Ag substituting for Mg (site 3 of 3) in orthorhombic ZnMg3F8 (Pmmm) (substitution level 1/9) was studied in HSE06 hybrid DFT, where its calculated widest gap near the Fermi level equals 3.794 eV, its calculated gap between filled and empty levels equals 2.251 eV, its net spin moment of the cell equals 1 μB and its largest spin moment on one atom equals 0.689 μB.
Within HSE06 hybrid DFT, molybdenite (MoS2) (P63/mmc) (+1% biaxial strain in the (0001) plane) is found to have a calculated widest gap near the Fermi level of 1.251 eV and a calculated gap between filled and empty levels of 1.251 eV.
Within HSE06@PBE, a neutral Ge-on-Hf antisite defect (site 2 of 2) in tetragonal Hf2GeSiO8 (I-4) (cell size N_atoms = 24) is found to have a calculated widest gap near the Fermi level of 3.358 eV and a calculated gap between filled and empty levels of 3.358 eV.
A neutral Tl vacancy in a sheet of Tl2O (36-atom cell) was studied in r²SCAN+D3(BJ)-ATM, where its calculated widest gap near the Fermi level equals 1.245 eV and its calculated gap between filled and empty levels equals 0.000 eV.
Mg3Zn2O5 (R-3m) was studied in GGA-PBE, where its calculated widest gap near the Fermi level equals 2.439 eV and its calculated gap between filled and empty levels equals 2.439 eV.
Within r2SCAN meta-GGA, a neutral Nb-on-Li antisite defect in ferroelectric NbLiO3 (R3c) (cell size N_atoms = 40) is found to have a calculated widest gap near the Fermi level of 2.692 eV and a calculated gap between filled and empty levels of 0.453 eV. In experiments on undoped NbLiO3 (R3c), the band gap is 4.0 eV (approximate value).
Within r²SCAN+rVV10, In substituting for Pb in Pb2ZrTiO6 (Pmm2) (1 in 6) is found to have a calculated widest gap near the Fermi level of 0.759 eV and a calculated gap between filled and empty levels of 0.657 eV.
Within PBE+D3, the neutral H interstitial in trigonal GaInN2 (P3m1) (biaxial ε∥ = -1%, (0001) plane in the ordered lattice's basis, cell size 36 atoms) is found to have a calculated widest gap near the Fermi level of 0.212 eV and a calculated gap between filled and empty levels of 0.000 eV. Measurements on In0.5Ga0.5N (alloy, wurtzite, P63mc) find a band gap of 1.75 eV (film, 295 K, optical absorption).